Relaxed structures from a DFT study of Li on Si's site in ZrSiO4 (I41/amd)

They can include metastable forms and reference structures, such as a clean host or a free molecule. Learned potentials proposed many of the starting structures, and made any amorphous part.

A periodic cell (LiO168Si41Zr42, charge +1), relaxed in r2SCAN with forces of up to 0.12 eV/Å left:
252
Lattice="-13.2452 0 5.988 -6.6226 -13.2452 0 3.3113 3.3113 14.9701" pbc="T T T"
O -4.531 -8.257 0.328
Si -3.315 -4.961 0.744
O -6.677 -10.249 0.984
O -6.435 -12.802 1.273
O -3.318 -6.182 1.821
O -3.316 -3.75 1.825
O -9.895 -12.783 1.87
Li -5.415 -10.308 2.215
Si -6.624 -4.964 2.238
Zr -3.311 -1.669 2.249
O -6.752 -12.425 2.571
O -5.413 -8.416 2.677
O -7.872 -8.253 2.66
O -1.219 -1.667 2.675
O -5.401 -1.633 2.679
O -12.092 -11.589 3.319
O -7.841 -4.97 3.318
O -5.406 -4.972 3.317
O -5.603 -11.75 3.357
Zr -10.114 -11.584 3.714
Si -6.66 -8.318 3.728
Zr -9.938 -4.962 3.741
Zr -3.316 -4.966 3.747
Si -6.625 -1.651 3.747
O -9.94 -9.512 4.16
O -9.947 -7.064 4.157
O -3.328 -7.084 4.15
O -9.933 -2.874 4.172
O -3.315 -2.87 4.162
O -3.305 -0.422 4.165
O -6.69 -9.582 4.765
O -13.25 -9.504 4.811
O -13.251 -7.063 4.816
O -6.606 -7.101 4.803
O -6.618 -2.876 4.812
O -6.63 -0.429 4.82
O -0.049 -0.436 4.868
Si -9.936 -8.283 5.228
Zr -13.248 -4.963 5.231
Zr -6.629 -4.975 5.223
Si -9.93 -1.659 5.248
Si -3.31 -1.651 5.237
Zr -13.296 -11.59 5.266
Zr -6.554 -11.621 5.369
O -8.697 -11.597 5.513
O -11.157 -11.588 5.648
O -17.781 -11.615 5.662
O -15.347 -11.562 5.708
O -11.158 -4.973 5.664
O -8.717 -4.981 5.657
O -4.536 -4.973 5.652
O -2.099 -4.971 5.652
O -15.346 -8.305 6.318
O -11.152 -8.289 6.304
O -8.708 -8.28 6.292
O -4.548 -8.313 6.293
O -11.138 -1.678 6.335
O -8.708 -1.662 6.318
O -2.092 -1.668 6.31
O -4.533 -1.646 6.302
Si -16.585 -11.622 6.744
Si -9.885 -11.591 6.672
Zr -13.24 -8.28 6.726
Zr -6.627 -8.27 6.733
Si -9.935 -4.983 6.732
Si -3.318 -4.968 6.725
Zr -6.622 -1.663 6.735
Zr -13.232 -1.7 6.763
O -6.634 -6.192 7.142
O -6.634 -3.753 7.144
O -13.244 -10.372 7.161
O -6.593 -10.38 7.179
O -13.252 -6.203 7.161
O -13.24 -3.768 7.161
O -6.624 0.436 7.161
O 0.031 0.442 7.201
O -16.721 -10.409 7.841
O -9.868 -10.375 7.75
O -9.937 -6.204 7.802
O -3.321 -6.191 7.791
O -9.932 -3.767 7.81
O -3.318 -3.743 7.791
O -9.916 0.421 7.834
O -3.246 0.442 7.752
Si -13.222 -11.592 8.23
Zr -9.93 -8.287 8.221
Zr -3.316 -8.273 8.237
Zr -16.541 -8.243 8.225
Si -13.248 -4.986 8.234
Si -6.635 -4.97 8.217
Zr -9.932 -1.692 8.238
Zr -3.31 -1.648 8.221
Si 0.029 1.662 8.279
O -12.027 -8.292 8.649
O -7.84 -8.283 8.645
O -5.411 -8.272 8.649
O -5.404 -1.644 8.648
O -14.47 -8.301 8.655
O -12.018 -1.67 8.689
O -7.843 -1.655 8.656
O -1.214 -1.65 8.657
O -14.454 -11.584 9.298
O -12.002 -11.588 9.294
O -14.472 -4.977 9.3
O -12.029 -4.98 9.305
O -7.853 -4.972 9.292
O -5.414 -4.967 9.278
O -1.201 1.666 9.322
O 1.244 1.669 9.342
Zr -16.479 -11.654 9.741
Zr -9.906 -11.585 9.709
Si -13.243 -8.289 9.726
Si -6.626 -8.275 9.73
Zr -9.938 -4.985 9.732
Zr -3.322 -4.949 9.701
Si -13.251 -1.635 9.746
Si -6.62 -1.648 9.726
Si 0.004 -1.645 9.736
O -16.57 -9.538 10.144
O -9.931 -9.503 10.139
O -9.935 -7.071 10.149
O -3.316 -2.846 10.132
O -3.31 -0.416 10.132
O -3.325 -7.035 10.151
O -9.929 -2.891 10.158
O -9.924 -0.454 10.168
O -13.243 -9.509 10.798
O -6.627 -9.493 10.805
O -13.251 -7.066 10.792
O -6.635 -7.05 10.792
O -13.249 -2.87 10.808
O -6.627 -2.867 10.794
O -6.624 -0.423 10.794
O 0.011 -0.423 10.807
Si -16.568 -8.309 11.215
Si -9.933 -8.288 11.224
Si -3.329 -8.249 11.237
Zr -13.247 -4.97 11.218
Zr -6.636 -4.962 11.207
Si -9.932 -1.68 11.238
Si -3.312 -1.632 11.214
Zr -6.582 1.656 11.243
Zr 0.016 1.668 11.259
O -17.735 -11.588 11.635
O -15.313 -11.606 11.649
O -11.161 -4.97 11.65
O -8.726 -4.97 11.646
O -4.55 -4.896 11.595
O -2.097 -4.894 11.6
O -4.513 1.663 11.649
O -2.081 1.662 11.65
O 2.104 1.716 11.701
O -15.347 -8.29 12.285
O -11.158 -8.289 12.292
O -8.719 -8.282 12.303
O -4.554 -8.254 12.298
O -11.159 -1.658 12.299
O -8.714 -1.66 12.306
O -4.535 -1.624 12.284
O -2.091 -1.629 12.286
Zr -13.251 -8.279 12.72
Zr -6.62 -8.274 12.725
Si -9.942 -4.966 12.724
Si -3.325 -4.888 12.653
Zr -13.249 -1.684 12.739
Zr -6.62 -1.652 12.72
Zr -0.004 -1.65 12.724
Si -9.898 1.657 12.738
Si -3.295 1.667 12.726
O -13.248 -6.191 13.136
O -6.635 -6.181 13.138
O -13.247 -3.757 13.141
O -6.657 -3.738 13.133
O -13.245 -10.371 13.152
O -6.633 -10.362 13.162
O -6.617 0.442 13.153
O 0.01 0.444 13.166
O -3.329 -6.128 13.67
O -3.33 -3.695 13.748
O -16.543 -10.366 13.799
O -9.927 -10.361 13.801
O -9.945 -6.185 13.797
O -9.942 -3.743 13.795
O -9.932 0.439 13.8
O -3.303 0.452 13.802
Zr -9.939 -8.273 14.219
Si -13.25 -4.977 14.214
Si -6.664 -4.957 14.202
Zr -9.932 -1.648 14.227
Zr -3.312 -1.634 14.222
Si -6.621 1.659 14.232
Si 0.006 1.666 14.236
Zr -3.331 -8.139 14.309
O -14.471 -8.275 14.637
O -12.034 -8.276 14.642
O -5.414 -8.307 14.65
O -12.023 -1.655 14.649
O -7.845 -1.642 14.647
O -5.406 -1.644 14.642
O -1.219 -1.644 14.641
O -7.852 -8.266 14.685
O -14.473 -4.967 15.274
O -12.034 -4.965 15.289
O -7.87 -4.975 15.29
O -5.45 -4.933 15.273
O -7.842 1.659 15.306
O -5.402 1.662 15.301
O -1.212 1.675 15.312
O 1.221 1.668 15.317
Zr -3.365 -4.981 15.623
Si -13.256 -8.273 15.715
Si -6.609 -8.274 15.729
Zr -9.951 -4.957 15.719
Si -6.624 -1.638 15.716
Zr -3.315 1.663 15.722
Zr -9.92 1.679 15.756
O -16.563 -9.472 16.146
O -9.966 -9.493 16.15
O -9.935 -2.862 16.145
O -3.302 -2.861 16.135
O -9.97 -7.05 16.151
O -9.933 -0.415 16.158
O -3.311 -0.416 16.153
O -13.256 -9.49 16.793
O -13.258 -7.05 16.783
O -6.591 -7.072 16.831
O -13.242 -2.866 16.792
O -6.634 -2.859 16.789
O -6.624 -0.424 16.795
Si -10.011 -8.272 17.207
Zr -13.254 -4.96 17.206
Zr -6.629 -4.942 17.201
Si -9.936 -1.641 17.219
Zr -6.621 1.668 17.229
O -11.161 -4.961 17.64
O -8.719 -4.976 17.639
O -4.532 1.661 17.645
O -8.711 1.713 17.68
O -15.349 -8.252 18.285
O -11.195 -8.273 18.309
O -11.153 -1.646 18.295
O -8.718 -1.65 18.293
Zr -13.295 -8.273 18.712
Si -9.941 -4.968 18.709
Si -9.924 1.725 18.772
O -13.27 -6.181 19.131
O -13.241 -3.741 19.138
O -6.614 2.881 19.155
O -9.924 0.459 19.801
O -9.922 2.91 19.899
Si -13.255 -4.964 20.206
O -12.022 -1.655 20.641

A periodic cell (LiO168Si41Zr42, charge +3), relaxed in r2SCAN with forces of up to 0.15 eV/Å left:
252
Lattice="-13.2452 0 5.988 -6.6226 -13.2452 0 3.3113 3.3113 14.9701" pbc="T T T"
O -4.543 -8.271 0.336
Si -3.312 -4.963 0.743
O -6.628 -10.288 0.908
O -6.491 -12.787 1.349
O -3.319 -6.183 1.821
O -3.308 -3.751 1.826
O -9.901 -12.793 1.861
Li -5.37 -10.274 2.172
Si -6.623 -4.947 2.251
Zr -3.33 -1.678 2.254
O -7.168 -12.488 2.45
O -5.414 -8.425 2.67
O -7.85 -8.288 2.658
O -1.212 -1.684 2.679
O -5.404 -1.634 2.684
O -6.581 -11.469 3.11
O -12.098 -11.589 3.319
O -7.841 -4.963 3.324
O -5.401 -4.963 3.321
Zr -10.134 -11.584 3.723
Si -6.646 -8.317 3.744
Zr -9.937 -4.967 3.744
Zr -3.315 -4.964 3.753
Si -6.631 -1.651 3.75
O -3.324 -7.085 4.148
O -9.932 -9.518 4.161
O -9.933 -7.073 4.155
O -9.938 -2.877 4.18
O -3.309 -2.864 4.163
O -3.295 -0.418 4.164
O -6.622 -9.572 4.796
O -13.256 -9.518 4.815
O -13.252 -7.082 4.816
O -6.611 -7.094 4.803
O -6.624 -2.872 4.819
O -6.635 -0.43 4.823
O 0.004 -0.386 4.805
Si -9.928 -8.288 5.231
Zr -13.245 -5.004 5.218
Zr -6.629 -4.966 5.229
Si -9.934 -1.657 5.249
Si -3.301 -1.645 5.239
Zr -13.302 -11.598 5.269
Zr -6.623 -11.6 5.437
O -8.72 -11.593 5.535
O -17.816 -11.66 5.67
O -15.366 -11.573 5.721
O -11.172 -11.591 5.657
O -11.161 -4.986 5.663
O -8.718 -4.982 5.66
O -4.534 -4.969 5.653
O -2.095 -4.968 5.652
O -15.351 -8.321 6.327
O -11.146 -8.293 6.304
O -8.697 -8.292 6.291
O -4.543 -8.301 6.291
O -11.154 -1.655 6.332
O -8.719 -1.648 6.329
O -4.523 -1.644 6.306
O -2.073 -1.649 6.301
Si -16.611 -11.636 6.745
Si -9.911 -11.592 6.692
Zr -13.23 -8.293 6.729
Si -9.938 -4.987 6.731
Si -3.314 -4.966 6.727
Zr -13.246 -1.793 6.735
Zr -6.615 -1.669 6.739
Zr -6.62 -8.25 6.752
O -6.628 -6.185 7.147
O -13.227 -10.379 7.164
O -6.607 -10.385 7.205
O -13.253 -6.222 7.161
O -13.242 -3.798 7.16
O -6.632 -3.75 7.151
O -6.608 0.429 7.165
O 0.017 0.443 7.21
O -9.874 -10.375 7.764
O -9.934 -6.204 7.805
O -3.318 -6.188 7.791
O -9.946 -3.765 7.805
O -3.31 -3.742 7.795
O -3.251 0.437 7.763
O -16.75 -10.429 7.861
O -9.965 0.433 7.87
Si -13.163 -11.598 8.223
Zr -9.927 -8.287 8.227
Zr -3.312 -8.274 8.218
Zr -16.519 -8.227 8.227
Si -13.248 -5.017 8.242
Si -6.631 -4.966 8.226
Zr -9.915 -1.702 8.24
Zr -3.306 -1.652 8.229
Si 0.026 1.654 8.304
O -14.461 -8.317 8.66
O -12.021 -8.301 8.651
O -7.838 -8.28 8.651
O -5.406 -8.274 8.65
O -1.211 -1.658 8.66
O -12.033 -1.636 8.66
O -7.84 -1.646 8.664
O -5.399 -1.649 8.65
O -14.389 -11.584 9.303
O -11.966 -11.595 9.301
O -14.47 -4.986 9.305
O -12.029 -4.986 9.308
O -7.852 -4.968 9.297
O -5.411 -4.968 9.29
O -1.201 1.655 9.341
O 1.246 1.656 9.351
Si -13.233 -8.3 9.731
Si -6.622 -8.277 9.732
Zr -9.936 -4.989 9.735
Zr -3.318 -4.952 9.706
Si 0.004 -1.655 9.742
Si -6.613 -1.649 9.732
Zr -3.27 1.657 9.725
Zr -16.326 -11.636 9.753
Si -13.242 -1.65 9.754
O -16.554 -9.536 10.141
O -9.922 -9.505 10.146
O -3.322 -7.043 10.139
O -9.943 -2.879 10.15
O -3.312 -2.857 10.142
O -3.301 -0.422 10.14
O -9.933 -7.07 10.153
O -9.932 -0.44 10.166
O -13.233 -9.52 10.803
O -6.621 -9.496 10.808
O -13.246 -7.075 10.796
O -6.631 -7.055 10.799
O -13.235 -2.865 10.818
O -6.623 -2.868 10.801
O -6.615 -0.422 10.798
O 0.012 -0.432 10.814
Si -16.561 -8.305 11.215
Si -9.934 -8.288 11.226
Si -3.328 -8.264 11.203
Zr -13.244 -4.986 11.226
Zr -6.633 -4.962 11.214
Si -9.935 -1.67 11.237
Si -3.309 -1.639 11.22
Zr -6.543 1.651 11.267
Zr 0.022 1.657 11.269
O -17.753 -11.6 11.536
O -11.159 -4.971 11.65
O -8.722 -4.969 11.647
O -4.545 -4.913 11.617
O -2.095 -4.915 11.624
O -15.304 -11.606 11.66
O -4.496 1.664 11.661
O -2.068 1.664 11.665
O 2.108 1.699 11.697
O -15.34 -8.294 12.284
O -11.154 -8.29 12.298
O -8.717 -8.283 12.306
O -4.544 -8.265 12.284
O -11.164 -1.657 12.296
O -8.715 -1.658 12.301
O -4.529 -1.63 12.293
O -2.091 -1.637 12.296
Zr -13.244 -8.284 12.723
Zr -6.637 -8.279 12.717
Si -9.939 -4.966 12.723
Si -3.322 -4.893 12.674
Zr -6.618 -1.66 12.723
Zr -0.002 -1.66 12.727
Si -9.941 1.649 12.699
Si -3.281 1.672 12.738
Zr -13.24 -1.697 12.754
O -13.249 -6.194 13.139
O -6.621 -6.193 13.148
O -13.247 -3.76 13.147
O -6.648 -3.746 13.14
O -13.231 -10.377 13.155
O -6.623 -10.366 13.168
O -6.603 0.437 13.155
O 0.014 0.438 13.172
O -3.327 -6.146 13.7
O -16.591 -10.374 13.761
O -9.918 -10.357 13.811
O -9.937 -6.184 13.797
O -9.94 -3.744 13.795
O -3.327 -3.706 13.779
O -9.971 0.434 13.77
O -3.297 0.454 13.809
Zr -9.944 -8.269 14.223
Zr -3.337 -8.188 14.172
Si -13.25 -4.982 14.22
Si -6.652 -4.966 14.209
Zr -9.928 -1.656 14.223
Zr -3.312 -1.619 14.217
Si -6.618 1.653 14.233
Si 0.006 1.66 14.24
O -14.472 -8.286 14.635
O -12.034 -8.278 14.646
O -5.4 -1.651 14.648
O -1.22 -1.65 14.646
O -7.841 -1.644 14.645
O -7.839 -8.263 14.676
O -5.388 -8.333 14.656
O -12.024 -1.661 14.651
O -14.471 -4.973 15.284
O -12.033 -4.972 15.293
O -7.857 -4.985 15.299
O -5.432 -4.945 15.28
O -7.848 1.653 15.293
O -5.404 1.657 15.308
O -1.211 1.671 15.317
O 1.228 1.663 15.318
Si -13.258 -8.279 15.715
Si -6.603 -8.279 15.723
Zr -9.95 -4.958 15.716
Zr -3.369 -4.902 15.659
Si -6.622 -1.646 15.718
Zr -9.918 1.664 15.735
Zr -3.319 1.665 15.726
O -16.562 -9.488 16.124
O -9.971 -7.051 16.149
O -9.934 -2.869 16.142
O -9.931 -0.423 16.149
O -9.967 -9.494 16.153
O -3.302 -2.855 16.153
O -3.31 -0.417 16.151
O -13.26 -9.496 16.794
O -13.263 -7.061 16.79
O -6.563 -7.083 16.831
O -13.244 -2.876 16.799
O -6.624 -2.869 16.79
O -6.627 -0.431 16.798
Si -10.015 -8.272 17.207
Zr -13.251 -4.968 17.21
Zr -6.639 -4.944 17.209
Si -9.934 -1.65 17.215
Zr -6.622 1.657 17.228
O -11.163 -4.975 17.642
O -8.718 -4.99 17.643
O -4.535 1.661 17.648
O -8.709 1.697 17.673
O -15.358 -8.267 18.273
O -11.199 -8.277 18.312
O -11.151 -1.658 18.292
O -8.716 -1.662 18.29
Zr -13.284 -8.284 18.703
Si -9.943 -4.986 18.709
Si -9.92 1.698 18.759
O -13.28 -6.201 19.146
O -13.243 -3.754 19.146
O -6.618 2.88 19.154
O -9.924 0.434 19.796
O -9.926 2.885 19.891
Si -13.261 -4.977 20.213
O -12.019 -1.663 20.64

A periodic cell (LiO168Si41Zr42, charge -2, atomic moments summing to 0.8 μB), relaxed in r2SCAN with forces of up to 0.11 eV/Å left:
252
Lattice="-13.2452 0 5.988 -6.6226 -13.2452 0 3.3113 3.3113 14.9701" pbc="T T T"
O -4.515 -8.255 0.306
Si -3.309 -4.969 0.746
O -6.619 -10.286 0.948
O -6.63 -12.872 1.125
O -9.942 -12.829 1.819
O -3.307 -6.187 1.818
O -3.309 -3.746 1.814
Si -6.623 -4.967 2.24
Li -6.636 -11.446 2.279
Zr -3.311 -1.645 2.252
O -1.223 -1.678 2.649
O -7.849 -8.276 2.667
O -5.394 -8.274 2.666
O -5.407 -1.661 2.668
O -12.04 -11.594 3.328
O -7.843 -4.959 3.316
O -5.404 -4.959 3.316
O -7.928 -11.588 3.484
Si -6.621 -8.275 3.725
Zr -9.931 -4.974 3.739
Zr -3.313 -4.972 3.731
Si -6.624 -1.661 3.742
Zr -9.839 -11.591 3.797
O -9.954 -9.478 4.175
O -9.935 -7.046 4.177
O -3.31 -7.046 4.176
O -9.937 -2.881 4.162
O -3.312 -2.892 4.174
O -3.326 -0.463 4.175
O -13.247 -9.5 4.815
O -6.62 -9.456 4.833
O -13.24 -7.066 4.808
O -6.623 -7.043 4.795
O -6.624 -2.88 4.813
O -0.004 -0.484 4.829
O -6.631 -0.446 4.818
Zr -6.629 -11.594 5.118
Zr -13.234 -11.595 5.229
Si -9.94 -8.269 5.246
Zr -13.244 -4.99 5.236
Zr -6.625 -4.973 5.237
Si -9.931 -1.661 5.234
Si -3.318 -1.672 5.246
O -17.766 -11.64 5.668
O -15.338 -11.588 5.666
O -11.181 -11.592 5.707
O -11.156 -4.967 5.664
O -8.717 -4.963 5.663
O -4.533 -4.968 5.663
O -2.089 -4.967 5.663
O -8.725 -11.59 5.769
O -15.325 -8.278 6.299
O -11.159 -8.271 6.322
O -8.725 -8.27 6.324
O -4.52 -8.269 6.326
O -11.157 -1.66 6.297
O -8.716 -1.665 6.308
O -4.538 -1.669 6.32
O -2.102 -1.671 6.323
Zr -13.25 -8.297 6.741
Zr -6.623 -8.299 6.726
Si -9.936 -4.963 6.736
Si -3.311 -4.967 6.729
Zr -13.247 -1.71 6.689
Zr -6.629 -1.657 6.738
Si -16.555 -11.597 6.752
Si -9.965 -11.589 6.778
O -13.251 -10.376 7.167
O -6.627 -10.349 7.179
O -13.244 -6.209 7.159
O -6.63 -6.192 7.153
O -13.246 -3.783 7.151
O -6.629 -3.751 7.159
O -6.632 0.426 7.167
O -0.003 0.412 7.177
O -16.556 -10.362 7.797
O -9.972 -10.364 7.849
O -9.936 -6.182 7.809
O -3.306 -6.183 7.805
O -9.938 -3.744 7.808
O -3.315 -3.749 7.803
O -9.926 0.418 7.805
O -3.349 0.432 7.847
Si -13.26 -11.597 8.242
Si -6.628 -11.591 8.212
Zr -16.57 -8.296 8.231
Zr -9.935 -8.277 8.241
Zr -3.311 -8.276 8.244
Si -13.246 -4.993 8.232
Si -6.63 -4.975 8.223
Zr -3.313 -1.651 8.239
Zr -9.937 -1.641 8.24
O -12.027 -1.67 8.636
O -14.465 -8.277 8.659
O -12.026 -8.28 8.668
O -7.848 -8.274 8.666
O -5.398 -8.272 8.666
O -7.843 -1.667 8.658
O -5.406 -1.661 8.662
O -1.224 -1.661 8.662
O -14.461 -11.594 9.321
O -12.029 -11.593 9.31
O -14.465 -4.982 9.301
O -12.025 -4.984 9.301
O -7.846 -4.972 9.301
O -5.407 -4.974 9.289
O -1.223 1.654 9.303
O 1.217 1.655 9.299
O -18.574 -11.599 9.465
Si -13.25 -8.279 9.734
Si -6.623 -8.277 9.729
Zr -9.936 -4.967 9.726
Zr -3.31 -4.956 9.706
Si -13.247 -1.661 9.709
Si -6.627 -1.659 9.731
Si 0.001 -1.657 9.724
Zr -3.324 1.658 9.743
Zr -16.662 -11.589 9.779
O -3.313 -2.862 10.144
O -16.541 -9.479 10.164
O -9.927 -9.494 10.172
O -9.931 -7.056 10.161
O -3.308 -7.046 10.158
O -9.936 -2.892 10.165
O -9.922 -0.462 10.163
O -3.311 -0.431 10.167
O -13.242 -9.492 10.813
O -6.624 -9.498 10.8
O -13.246 -7.058 10.805
O -6.624 -7.057 10.8
O -13.243 -2.895 10.775
O -6.63 -2.881 10.799
O -6.621 -0.446 10.809
O 0.001 -0.439 10.8
Zr -13.268 -11.591 11.213
Si -16.55 -8.268 11.234
Si -9.928 -8.272 11.237
Si -3.308 -8.264 11.241
Zr -13.245 -4.964 11.224
Zr -6.624 -4.969 11.217
Si -9.931 -1.67 11.235
Si -3.312 -1.654 11.231
Zr -0.006 1.654 11.21
O -4.535 -4.908 11.601
O -2.084 -4.906 11.601
O 2.086 1.645 11.64
O -15.317 -11.591 11.698
O -11.152 -4.974 11.65
O -8.714 -4.973 11.651
O -4.536 1.658 11.657
O -2.095 1.653 11.656
O -17.773 -11.59 11.754
O -15.331 -8.269 12.31
O -11.148 -8.273 12.306
O -8.707 -8.273 12.307
O -4.543 -8.264 12.289
O -11.145 -1.668 12.312
O -8.711 -1.667 12.309
O -4.534 -1.656 12.298
O -2.087 -1.654 12.295
Zr -13.241 -8.279 12.727
Zr -6.609 -8.286 12.73
Si -9.933 -4.971 12.723
Si -3.309 -4.908 12.665
Zr -6.621 -1.656 12.726
Zr -0.002 -1.658 12.72
Zr -13.246 -1.639 12.712
Si -3.317 1.654 12.727
Si -9.912 1.655 12.765
O -6.634 -10.379 13.137
O -13.235 -6.187 13.146
O -6.613 -6.188 13.143
O -13.237 -3.746 13.138
O -6.633 -3.749 13.136
O 0.001 0.431 13.143
O -13.239 -10.366 13.157
O -6.619 0.431 13.155
O -3.31 -6.16 13.657
O -16.521 -10.366 13.838
O -9.932 -10.369 13.796
O -9.934 -6.19 13.795
O -9.933 -3.754 13.796
O -3.31 -3.714 13.756
O -9.9 0.431 13.836
O -3.313 0.435 13.798
Zr -9.925 -8.279 14.228
Si -13.236 -4.962 14.211
Si -6.629 -4.965 14.213
Zr -9.935 -1.661 14.228
Zr -3.311 -1.663 14.238
Si -6.619 1.655 14.221
Si -0.006 1.652 14.214
Zr -3.305 -8.196 14.267
O -14.461 -8.272 14.65
O -12.021 -8.279 14.648
O -12.02 -1.66 14.65
O -7.843 -1.666 14.65
O -5.408 -1.655 14.644
O -1.213 -1.651 14.639
O -7.835 -8.277 14.652
O -5.407 -8.332 14.652
O -14.459 -4.965 15.275
O -12.02 -4.965 15.289
O -7.852 -4.969 15.28
O -5.416 -4.945 15.278
O -7.833 1.655 15.301
O -5.398 1.655 15.293
O -1.224 1.652 15.287
O 1.219 1.653 15.279
Si -13.241 -8.278 15.721
Si -6.615 -8.288 15.738
Zr -9.926 -4.973 15.719
Zr -3.309 -5.042 15.666
Si -6.623 -1.664 15.72
Zr -9.934 1.656 15.727
Zr -3.309 1.654 15.72
O -9.935 -9.499 16.14
O -9.936 -7.063 16.14
O -9.935 -2.881 16.143
O -3.311 -2.856 16.131
O -3.313 -0.422 16.149
O -16.556 -9.489 16.158
O -9.935 -0.443 16.154
O -13.245 -9.501 16.787
O -13.243 -7.053 16.785
O -6.622 -7.051 16.779
O -13.239 -2.875 16.785
O -6.625 -2.879 16.794
O -6.624 -0.44 16.788
Si -9.93 -8.281 17.223
Zr -13.239 -4.967 17.203
Zr -6.605 -4.987 17.215
Si -9.934 -1.665 17.218
Zr -6.621 1.653 17.21
O -11.149 -4.974 17.637
O -8.713 -4.967 17.633
O -8.716 1.645 17.632
O -4.532 1.655 17.64
O -15.32 -8.266 18.278
O -11.168 -8.281 18.278
O -11.155 -1.67 18.287
O -8.714 -1.668 18.288
Zr -13.248 -8.285 18.72
Si -9.927 -4.976 18.708
Si -9.938 1.657 18.703
O -13.253 -6.185 19.128
O -13.231 -3.747 19.122
O -6.616 2.864 19.127
O -9.939 0.414 19.758
O -9.939 2.868 19.764
Si -13.235 -4.964 20.2
O -12.023 -1.662 20.63
